| compound | space group | system | lab value | theory | remark | result |
|---|---|---|---|---|---|---|
| AlCuIrNb | P4/nmm | - | - | PBEsol+DMFT | - | largest lasting moment of a d shell in the paramagnet 0.119 μB; largest instantaneous moment of a d shell 1.732 μB; mass enhancement of the quasiparticles 1.061 |
| ZrTaSe4 | C2/m | - | - | rev-vdW-DF2 | - | density of states within about 0.2 eV of the Fermi level 0.376 states/eV per atom |
| FeNaK2Br6 | Fm-3m | - | - | PET-OMat-S (machine-learned potential) | not the ground state | bulk modulus 20 GPa |
| monoclinic WMgO4 | - | -1% uniaxial strain along [010] | - | TM | - | mean electron effective mass 2.13 m_e |
| RuNaCs2C6N6 | Fm-3m | - | - | GGA-PBEsol | - | density 2.615 g/cm³; mean distance to the nearest neighbour 1.653 Å; lattice constant a 11.15 Å; mean distance from the Na site to its 6 nearest neighbours 2.394 Å |
| ZnCdCs2F6 | Fm-3m | - | - | r²SCAN | - | mean electron effective mass 0.43 m_e |
| Al7PAs2Sb4 | R3m | - | - | r²SCAN | - | mean electron effective mass 0.18 m_e |
| Al4Fe3Mn2 | P-3m1 | at 4 GPa | - | WC | - | density of states within about 0.2 eV of the Fermi level 0.840 states/eV per atom; spin polarisation near the Fermi level -25.84 %; largest spin moment on one atom 1.635 μB |
| RuTiBa4O8 | Cmmm | -1.5% uniaxial strain along [010] | - | r²SCAN | - | largest spin moment on one atom 1.414 μB; energy relative to the unstrained cell 1.951 meV/atom; uniaxial stress, positive in tension -2.540 GPa |
| AuTlTe2 | I-42d | - | - | AM05 | doubtful: it includes the strain energy of another functional's geometry | formation energy 0.0 eV/atom |
| Sc2CI2 | R-3m | started as C2/m | - | SevenNet-l3i5+D3(BJ) (machine-learned potential) | - | shear modulus (Hill average) 25.63 GPa; Young's modulus (Hill average) 67.29 GPa; energy relative to the P-3m1 structure -1.21 meV/atom; Poisson's ratio (Hill average) 0.313 |
| MnAg2BaS4 | I222 | +0.75% shear strain between [001] and [100] | - | r²SCAN | - | net magnetic moment 0.4 μB/atom |
| KGaBr6 | P1 | -1% uniaxial strain along [001] | - | r2SCANh | - | theoretical band gap 3.2 eV |
| Co2PdSi2 | P3m1 | on the lattice of Co2NiSi2 | - | r²SCAN | - | net magnetic moment 0.3 μB/atom |
| C6Cl2N2S4 | P21/c | - | - | r2SCAN+D3(BJ) | doubtful | hole mass (harmonic mean over directions) 3.411 m_e |
| CBr4N2S3 | Pna21 | at 3 GPa | - | optB88-vdW | - | volume 21 Å³/atom |
| B1 YSb | - | - | bulk modulus = 58 GPa (synchrotron powder X-ray diffraction under pressure) | LDA | - | bulk modulus 73 GPa |
| Ga4Pd2Sc | R-3m | +2% uniaxial strain along [11-20] | - | HSE12s | - | density of states within about 0.2 eV of the Fermi level 0.284 states/eV per atom; energy relative to the unstrained cell 2.110 meV/atom; uniaxial stress, positive in tension 2.097 GPa |
| 2H delafossite CrCuO2 | - | spins 90° spiral | CrCuO2 (R-3m): ordered moment = 2.8 μB (for Cr, give or take 0.2, the largest moment of an elliptical helix, at 5 K, by neutron diffraction, on a single crystal) | LDA+U | - | largest spin moment on one atom 2.503 μB; energy relative to the parallel start -0.082 meV per Cr atom |
| NbAlLu2O7 | Cm | -0.8% biaxial strain in the (001) plane | - | GGA-PBEsol | doubtful | mean electron effective mass 2.68 m_e |
| Y4PSe2S | P2/m | - | - | r²SCAN | - | theoretical band gap 0.0 eV |
| Zr2HfBiN4 | P2/m | - | - | GGA-PBEsol | - | lowest optical phonon at the zone centre (negative if imaginary) 39.97 cm⁻¹ |
| Ag3Au4Pd | I4/mmm | +2.4% biaxial strain in the (001) plane | - | GGA-PBEsol | - | theoretical band gap 0.0 eV |
| Mg4SiGe3P2As6 | P1 | +1.5% uniaxial strain along [001] | - | r²SCAN | - | lattice constant a 6.786 Å; lattice constant b 6.825 Å; lattice constant c 8.463 Å; density 3.739 g/cm³; mean distance to the nearest neighbour 2.405 Å; shortest distance from As to its first shell of neighbours 2.357 Å |
| C13H10N4O5 | C2 | - | - | vdW-DF3-opt2 | - | theoretical band gap 1.9 eV |
| BiSnTe3 | P2_1/m | - | - | PET-MAD-S 1.6 (machine-learned potential) | - | shear modulus (Hill average) 11.18 GPa; Young's modulus (Hill average) 29.30 GPa; Poisson's ratio (Hill average) 0.310; longitudinal speed of sound in a polycrystal 2.468 km/s; transverse speed of sound in a polycrystal 1.294 km/s; elastic Debye temperature 131.3 K |
| AlGaSrS4 | P4/nbm | - | - | GGA-PBEsol | - | volume 23 Å³/atom |
| Cs3PoF | Pm-3m | - | - | LDA | - | mean electron effective mass 0.18 m_e |
| Ga5Al2P4Sb3 | R3m | +1.2% biaxial strain in the (10-10) plane | - | GGA-PBEsol | - | theoretical band gap 0.0 eV |
| CrBiBr6 | C2 | - | - | LDA | doubtful: it includes the strain energy of another functional's geometry | formation energy -1.2 eV/atom |
| IrPTe | Pmn21 | - | - | r²SCAN | - | volume 19 Å³/atom |
| Hf3AlN | Cmcm | - | - | r²SCAN | - | theoretical band gap 0.0 eV |